Calculated properties

Formula & Space group & System & Theory & Remark & Result & measured \\
\hline
PdTe2 & Pa-3 & - & GGA-PBEsol & - & isotropic Poisson ratio (VRH) 0.354; longitudinal sound velocity v$_{l}$ (polycrystalline) 3.920 km/s; S-wave velocity of the polycrystalline material 1.863 km/s; Debye temperature (elastic) 217.3 K & PdTe2 (layered transition metal dichalcogenide, P-3m1): Debye temperature 212 K (single crystal, calorimetric, relaxation calorimetry) \\
Li$_{4}$SiGeO$_{6}$ & Cm & -2.4% uniaxial strain parallel to [001] & PET-OMat-S (machine-learned potential) & - & strain energy 2.090 meV per atom; uniaxial stress (tension positive) -2.590 GPa & - \\
zinc-blende GaN & F-43m & - & PBEsol+D3(BJ) & doubtful: it includes the strain energy of another functional's geometry & relative energy vs. the P63mc polymorph -243.0 meV per atom & - \\
NiAs-type BiPt & - & - & GGA-PBE & - & mass density 14.18 g/cm³; avg. NN distance r$_{NN}$ 2.849 Å; cell parameter a 4.429 Å; cell parameter along the c axis 5.571 Å; mean Pt-site bond distance (CN = 8) 2.880 Å & a = 4.31, c = 5.49 Å (NiAs type) \\
WMo$_{3}$O$_{12}$ & - & atomically thin sheet, strained -1% along both in-plane axes & HSE06@PBE & - & calculated bandgap energy 2.96 eV & - \\
Sr$_{2}$HfSnO$_{6}$ & Fm-3m & - & HSE06@PBE & - & calculated minimum direct band gap 5.853 eV & - \\
InGaAlP3 & P3m1 & +1% biaxial strain in the (0001) plane & HSEsol & - & calculated bandgap energy 1.83 eV & - \\
PtIr$_{3}$Ge$_{4}$ & Pm & - & PET-OMat-S (machine-learned potential) & - & cell volume per atom 16.2 Å3/atom & - \\
TiMoSi$_{4}$ & Amm2 & - & SevenNet-l3i5 (machine-learned potential) & - & cell volume per atom 14.2 Å3/atom & - \\
Mo4S7Se & P3m1 & - & PBE+D3(BJ) & - & hole eff. mass (directional harmonic avg.) 0.958 m0 & - \\
L10 NiFe & P4/mmm & ε$_{biax}$ = +3% in the (110) plane & r²SCAN & - & electronic DOS in a window of about ±0.2 eV centered on the Fermi energy 0.554 states/eV per atom; mean magnitude of the group velocity on the Fermi surface 5.511 10⁵ m/s; spin polarization ratio near the Fermi energy -52.92 %; highest spin moment of any atom 2.875 μ_B & unstrained Fe0.5Ni0.5 (alloy, Fm-3m): ordered moment 2.54 μB (single crystal, for Fe, 300 K, disordered, neutron scattering) \\
hafnium titanate (HfTiO$_{4}$) & Pnc2 & ε$_{biax}$ = -1.2% in the (001) plane & GGA-PBEsol & - & calculated bandgap energy 3.20 eV & HfTiO4 (orthorhombic, Pbcn): optical gap 3.42 eV (nanostructure, nanocrystalline sputtered film, allowed indirect transition, optical transmission) \\
MnCoNi$_{2}$ & Pmmm & ε$_{biax}$ = +1.5% in the (010) plane & GGA-PBEsol & - & electronic DOS in a window of about ±0.4 eV centered on the Fermi energy 1.269 states/eV per atom; highest spin moment of any atom 2.926 μ_B; strain energy 3.497 meV per atom; mean in-plane normal stress in the tension-positive convention 3.484 GPa & - \\
tin disulfide (SnS$_{2}$) & - & atomically thin sheet & GGA-PBEsol & - & electron affinity χ 5.21 eV & - \\
Cd$_{2}$SnZnO$_{4}$ & Amm2 & - & PBE+D3(BJ) & - & ΔH$_{f}$ -1.07 eV/atom & - \\
Cu$_{2}$Ge$_{2}$Se$_{3}$Te & Pm & same cell size and shape as Sn$_{2}$Ge$_{2}$Se$_{3}$Te & rev-vdW-DF2 & - & avg. NN distance r$_{NN}$ 2.578 Å; mean distance between the Cu site and its first-shell neighbors 2.776 Å & - \\